DFT results

Calculations on AlB2-type HfB2 [P6/mmm] with PET-MAD-S 1.6 (machine-learned potential) yield a Voigt–Reuss–Hill shear modulus of 208.2 GPa, an isotropic Young's modulus in the Voigt–Reuss–Hill (VRH) scheme of 457.1 GPa, an elastic stiffness c11 of 457.9 GPa, an elastic stiffness c12 of 3.27 GPa, an elastic stiffness c13 of 92.85 GPa and an elastic stiffness c33 of 414.5 GPa. When HfB2 (P6/mmm) is measured, the shear modulus is 228 GPa and the Young's modulus is 581 GPa (polycrystal, 97.2% dense, micro-indentation at 3 N).
Calculations on TiTa5Al2C4 [P3m1] with PET-MAD-S 1.6 (machine-learned potential) yield a Voigt–Reuss–Hill shear modulus of 110.7 GPa, an isotropic Young's modulus in the Voigt–Reuss–Hill (VRH) scheme of 271.5 GPa, an elastic stiffness c11 of 292.3 GPa, an elastic stiffness c12 of 88.11 GPa, an elastic stiffness c13 of 120.4 GPa and an elastic stiffness c33 of 248.1 GPa.